Computed values

At the DFT-r2SCAN level, zinc-blende InP [F-43m] (+1.2% shear strain between [110] and [001]) shows a wavenumber of the lowest-lying optical phonon at the Brillouin zone centre (negative if imaginary) of 294.7 cm-1. According to PET-OMat-S (machine-learned potential), RbGeBrI2 [Cm] (+1.2% uniaxial strain along [001]) has an E_strain of 0.189 meV/atom and a uniaxial stress σ (positive in tension) of 0.124 GPa. According to MACE-MPA-0 (machine-learned potential), HfSiO4 [P-3m1] has a V/N of 23 Å^3/atom. Experimentally, HfSiO4 (I41/amd) has a volume of 10.73 Å³/atom (diffraction). According to Tersoff (force field), monoclinic ordered Ge0.1875Si0.8125 [#6] ((001) biaxial strain, ε_∥ = +1.5%, ε_⊥ = 0) has an E_strain of 6.506 meV/atom and an average in-plane stress (tensile positive) of 3.285 GPa. At the DFT-PBE level, an isolated sheet of Bi3AsSe3Te3 (remark: doubtful) shows an ionization energy of 5.4 eV. According to LDA (VWN), rhombohedral ordered Mg0.5Zn0.5O [#166] has a directional harmonic mean hole mass ⟨1/m_h*⟩⁻¹ of 1.093 m_e. At the GW (G0W0@PBE) level, tetragonal ordered Hf0.25Zr0.75O2 [#115] ((001) biaxial strain, ε = +1.6%) shows a calculated bandgap energy of 5.3 eV. According to revTPSS, monoclinic magnesium germanium nitride [#14] ((010) biaxial strain, ε_∥ = +2%, ε_⊥ = 0) has an electron band mass of 0.23 m_e. According to vdW-DF-C09, rhombohedral VSiCSn [#160] has a calculated bandgap energy of 0.0 eV. At the PET-OMat-S+D3(BJ) (machine-learned potential) level, C [Fd-3m] (+1.5% biaxial strain in the (111) plane) shows an E_strain of 9.340 meV/atom and an average in-plane stress (tensile positive) of 17.22 GPa. At the DFT-PBEsol level, orthorhombic Ti3Mn3InSb [#38] ((001) biaxial strain, ε = +0.8%) (remark: doubtful) shows a lattice parameter a of 4.484 Å, a unit cell dimension b of 6.211 Å, a lattice parameter c of 8.941 Å, a mass density of 7.270 g/cc, an average nearest-neighbor distance of 2.530 Å and a shortest Ti nearest-neighbour distance of 2.420 Å. At the rSCAN level, trigonal ordered In0.5Ga0.5Sb [#156] (remark: doubtful: the cell isn't fully relaxed) shows a V/N of 32 Å^3/atom. According to HSE06@PBE, In3GaSe4 [P3m1] (-1.2% uniaxial strain along [1-100]) has a calculated min. direct gap of 1.037 eV. According to GW (G0W0@PBE), 3C-SiC [F-43m] (-1% biaxial strain in the (111) plane) has a calculated bandgap energy of 2.1 eV. Experimentally, unstrained SiC (cubic 3C zincblende, F-43m) has a band gap of 2.4 eV. At the DFT (LDA) level, an isolated sheet of SnGeS2Se2 shows an electron affinity of 5.7 eV. According to PBE+D3, an isolated sheet of Cd2PCl (uniaxial strain ε_yy = +2.4%, y in-plane and ⊥ shortest lattice vector) (remark: doubtful) has an electron affinity of 4.4 eV. At the PET-MAD-S 1.6 (machine-learned potential) level, rhombohedral ordered Ge0.5Sn2.5N4 [#166] shows an E_f of 0.1 eV/atom. At the rSCAN level, hydrophilite (calcium chloride) (remark: doubtful: it includes the strain energy of another functional's geometry) shows an E_f of -2.7 eV/atom. Experimentally, CaCl2 (Pnnm) has a formation enthalpy of -190 kcal/mol. According to DFT-PBE, hexagonal VReIr6 [#187] ((10-10) biaxial strain, ε = -1.5%) has a V/N of 14 Å^3/atom. According to HSE06@PBE, tetragonal mercury indium selenide [#82] has a calculated min. direct gap of 1.307 eV. Measurements on HgIn2Se4 (I-4) find a band gap of 1.58 eV (experimental column of Table 2). According to DFT-PBEsol, monoclinic ordered RuGe0.125Si0.875 [#8] has a mass density of 8.322 g/cc, an average nearest-neighbor distance of 2.436 Å, a lattice parameter a of 12.67 Å, a unit cell dimension b of 5.891 Å, a lattice parameter c of 5.761 Å and a conventional-cell β of 90.17 deg. According to DFT-PBEsol, rhombohedral GeSb2Se4 [#166] has a lattice parameter a of 3.868 Å, a lattice parameter c of 38.01 Å, a mass density of 6.392 g/cc, an average nearest-neighbor distance of 2.754 Å, a shortest Sb nearest-neighbour distance of 2.805 Å and a maximum first-shell Sb–neighbour separation r_max of 2.805 Å. At the SevenNet-0 (machine-learned potential) level, tetragonal W3MoGeSi7 [#107] shows an E_f of -0.4 eV/atom. At the Stillinger-Weber (force field) level, trigonal Hg6S2Se3Te [#156] ((0001) biaxial strain, ε = +2%) shows an E_strain of 5.686 meV/atom and an average in-plane stress (tensile positive) of 1.629 GPa. According to LAK, scotlandite (lead(II) sulfite) ((010) biaxial strain, ε_∥ = +2.25%, ε_⊥ = 0) has an electron band mass of 0.65 m_e. According to revTPSS, orthorhombic SrAl2TiO6 [#44] (remark: doubtful: it includes the strain energy of another functional's geometry) has an E_f of -2.9 eV/atom. At the DFT-PBE level, cubic RbMgLaMoO6 [#216] shows a V/N of 13 Å^3/atom. According to DFT-PBEsol, orthorhombic CsCuO2 [#63] ((001) biaxial strain, ε = +0.75%) (remark: doubtful) has a directional harmonic mean hole mass ⟨1/m_h*⟩⁻¹ of 3.820 m_e. According to DFT-PBE, a sheet of TiSeTe (remark: doubtful) has a work function φ of 5.0 eV. According to DFT-PBE, an isolated sheet of lead monoxide (in-plane ε_xx = ε_yy = +1.5%) has a wavenumber of the lowest-lying optical phonon at the Brillouin zone centre (negative if imaginary) of 77.34 cm-1. According to DFT-PBEsol, tetragonal Mg2ZrTiO6 [#123] has a wavenumber of the lowest-lying optical phonon at the Brillouin zone centre (negative if imaginary) of -303.7 cm-1. At the MACE-MPA-0 (machine-learned potential) level, monoclinic Ga2Al2GeO8 [#12] (remark: without LO-TO splitting) shows a maximum zone-center phonon frequency (no LO-TO splitting) of 812 cm-1.